Calculated properties

r²SCAN run on Pt2CoPdNi4Si4 (Amm2), biaxial ε_∥ = -0.5%, (001) plane finished: volume = 12 Å³ per atom
r2SCAN+D4 run on CH7N7O4 (Pc) (remark: doubtful) finished: hole effective mass (harmonic mean over directions) = 4.739 m_0
HSE run on MgTiF6 (P-31c), +1.5% uniaxial strain along [0001] finished: volume = 13 Å³ per atom
GGA-PBEsol run on monoclinic CaGe2O5, under +3.6% shear between [100] and [010] finished: hole effective mass (harmonic mean over directions) = 2.645 m_0, strain energy = 2.247 meV atom⁻¹, shear stress = 1.797 GPa
LDA run on VW2Si6 (Immm), under 16 GPa pressure finished: theoretical band gap = 0.0 eV
GGA-PBEsol run on Cs2BaZn2Te4 (C2/m) finished: D_calc = 5.088 g/cm3, average nearest-neighbor distance ⟨d_NN⟩ = 2.963 Å, a-axis length = 17.76 Å, b-axis lattice constant = 4.551 Å, lattice constant c = 9.032 Å, conventional unit cell angle β = 111.0 °
r2SCAN+rVV10 run on Ge2SSe (Pmn21), -0.8% biaxial strain in the (010) plane finished: theoretical band gap = 1.0 eV [measured: unstrained Ge2SSe (alloy, Pnma): band gap = 1.38 eV (polarised absorption and photoreflectance)]
GGA-PBEsol run on Sr2Cu2CdGe3 (Amm2) finished: density of states N(E) averaged over approximately E_F ± 0.2 eV = 0.496 states/eV per atom